Simulation summary

crystal & space group & case & functional & remark & result & observed \\
\hline
orthorhombic Si$_2$GeSn & Ama2, orthorhombic & - & DFT (r2SCAN) & - & V/N 24.2 Å^3/atom & - \\
ZrS$_2$ & - & As incorporated on the S sublattice in a sheet, substitution level 1/24 & vdW-DF3-opt2 & doubtful & vacuum work function 6.43 eV & - \\
tetragonal MgBeSi$_2$P$_4$ & I-4, tetragonal & Sn incorporated on the Si sublattice (site 2 of 2), substitution level 1/10 & hybrid DFT (HSE06) & doubtful: it includes the strain energy of another functional's geometry & substitution energy E$_{sub}$ 0.45 eV & - \\
rhombohedral Ga$_3$AlN$_2$P$_2$ & R3m, rhombohedral & (11-20)-oriented surface, slab thickness = 7.0 Å & DFT (LDA) & doubtful: it includes the strain energy of another functional's geometry & surface formation energy 0.72 J m⁻² & - \\
C15 ZrCo2 & Fd-3m & Ta substituting for Zr, 1 in 8 & DFT-PBEsol & - & electronic density of states near the Fermi level (within about 0.4 eV) 1.285 states/eV per atom & - \\
cubic MnCu$_3$N & Pm-3m, cubic & - & DFT-PBEsol & - & V/N 11.4 Å^3/atom & - \\
L21 TaCo$_2$Al & - & Re incorporated on the Ta sublattice, substitution level 1/8 & DFT-PBEsol & - & electronic density of states near the Fermi level (within about 0.4 eV) 0.655 states/eV per atom; spin polarization near E$_F$ -17.22 %; cell spin magnetic moment 16.48 Bohr magnetons; maximum atom-resolved spin moment 1.066 Bohr magnetons & - \\
CdZn4S2Te3 & R3m & (11-20) surface, 4.2 Å film & hybrid DFT (HSE06) & - & E$_{vac}$ − E$_{CBM}$ 2.92 eV & - \\
tetragonal Y$_2$PdAg & P4/mmm, tetragonal & - & hybrid DFT (HSE06) & doubtful: it includes the strain energy of another functional's geometry & E$_{form}$ -0.68 eV per atom & - \\
SnGeSeTe & Cm & P substituting for Se, 1 in 9 & DFT-PBEsol & - & calculated energy separation between the highest filled and lowest empty states 0.000 eV & - \\
CaSnO3 & R-3 & (11-20) surface, 5.5 Å film & BLYP & - & ionization potential (IP) 5.57 eV & CaSnO3 (Pnma): ionisation energy 8.207 eV (film, 17 nm, in situ UPS) \\
orthorhombic YRhPt & Imma, orthorhombic & neutral Pt vacancy, 36-site supercell & hybrid DFT (HSE06) & - & electronic density of states near the Fermi level (within about 0.4 eV) 0.588 states/eV per atom & - \\
tetragonal Ta$_4$FeP & P4/mcc, tetragonal & Nb incorporated on the Ta sublattice, substitution level 1/16 & DFT (LDA) & - & electronic density of states near the Fermi level (within about 0.4 eV) 0.864 states/eV per atom & - \\
triclinic BaV$_2$F$_{12}$ & P1, triclinic & two-dimensional structure, 2 layers thick & HSE06+D3(BJ) & - & calculated E$_g$ (direct) 4.977 eV & - \\
La2TiRh4Si3 & C222 & As substituting for Si (4-fold site), 1 in 9 & rev-vdW-DF2 & doubtful: it includes the strain energy of another functional's geometry & substitution energy E$_{sub}$ -0.10 eV & - \\
tetragonal Hf$_5$Mn$_4$Ru & P4/mmm, tetragonal & (110)-oriented surface, slab thickness = 4.4 Å & hybrid DFT (HSE06) & - & vacuum work function 4.13 eV & - \\
Sn$_2$PtS$_6$ & - & neutral Sn vacancy in a sheet, 27-site supercell & GAM & - & ionization potential (IP) 5.54 eV & - \\
Ag2Al & P4/nmm & (100) surface, 8.6 Å film & PET-OMat-S (machine-learned potential) & - & surface formation energy 0.90 J m⁻² & - \\
tetragonal Ba$_2$ZnGa$_4$Ge$_3$ & P-4m2, tetragonal & neutral Ba vacancy, 30-site supercell & SOGGA & - & electronic density of states near the Fermi level (within about 0.4 eV) 0.338 states/eV per atom & - \\
orthorhombic Fe$_3$Ni$_2$ & Pmna, orthorhombic & - & EAM (force field) & without LO-TO splitting & top zone-centre optical mode 307 cm⁻¹ & - \\
B2 RhGa & Pm-3m, cubic & neutral Rh vacancy, rhodium-rich, 32 atoms/cell & DFT (r2SCAN) & - & ΔE$_f$ 1.18 eV & - \\
CuFeSb & R3m & - & DFT-PBEsol & - & compression modulus 110 GPa & - \\
tetragonal La$_4$CoBi$_2$ & I4/mmm, tetragonal & (100)-oriented surface, slab thickness = 9.9 Å & HISS & - & electronic density of states near the Fermi level (within about 0.2 eV) 0.710 states/eV per atom & - \\
Mg4PdZn2 & R-3m & - & PET-OMat-S (machine-learned potential) & - & stiffness matrix element C44 25.03 GPa; Voigt-Reuss-Hill Poisson ratio ν$_{VRH}$ 0.294; v$_L$ (polycrystal) 4.473 km s⁻¹; v$_t$ (polycrystal) 2.415 km s⁻¹; Debye temperature derived from elastic moduli 300.8 K & - \\
monoclinic Al$_7$P$_5$As$_2$ & Cm, monoclinic & In incorporated on the Al sublattice (site 6 of 7), substitution level 1/21 & DFT-PBEsol & - & substitution energy E$_{sub}$ 0.75 eV & - \\
orthorhombic SiO$_2$ & Ibam, orthorhombic & - & TASK & - & calculated largest eigenvalue gap in the neighborhood of the Fermi level 8.689 eV; calculated energy separation between the highest filled and lowest empty states 8.689 eV & SiO2 (phase not stated): band gap 9.0 eV (300 K) \\
NaCuF3 & Pnma & (001) surface, 8.1 Å film & r²SCAN+D4 & - & maximum atom-resolved spin moment 0.779 Bohr magnetons & - \\
hexagonal V$_5$BGe$_3$ & P6$_3$/mcm, hexagonal & Pb incorporated on the Ge sublattice, 8.33% Pb substitution & r²SCAN+SOC & - & electronic density of states near the Fermi level (within about 0.4 eV) 0.718 states/eV per atom & - \\
L21 GdPd$_2$In & - & (110)-oriented surface, slab thickness = 4.8 Å & DFT (r2SCAN) & - & vacuum work function 3.10 eV & - \\
Al₂GaInS₆ & R3 & aluminum-site mercury (site 1 of 2), 1 in every 6 substituted & r²SCAN+D4 & - & cell spin magnetic moment 1 Bohr magnetons; maximum atom-resolved spin moment 0.092 Bohr magnetons & - \\
monoclinic Au$_5$Ag$_5$Sn$_2$ & C2/m, monoclinic & - & SOGGA11 & - & electronic density of states near the Fermi level (within about 0.4 eV) 0.284 states/eV per atom & - \\
tetragonal Fe$_3$Si & P4/mmm, tetragonal & - & DFT-PBEsol & - & unit cell dimension a 3.872 Å; c-axis length 2.790 Å & - \\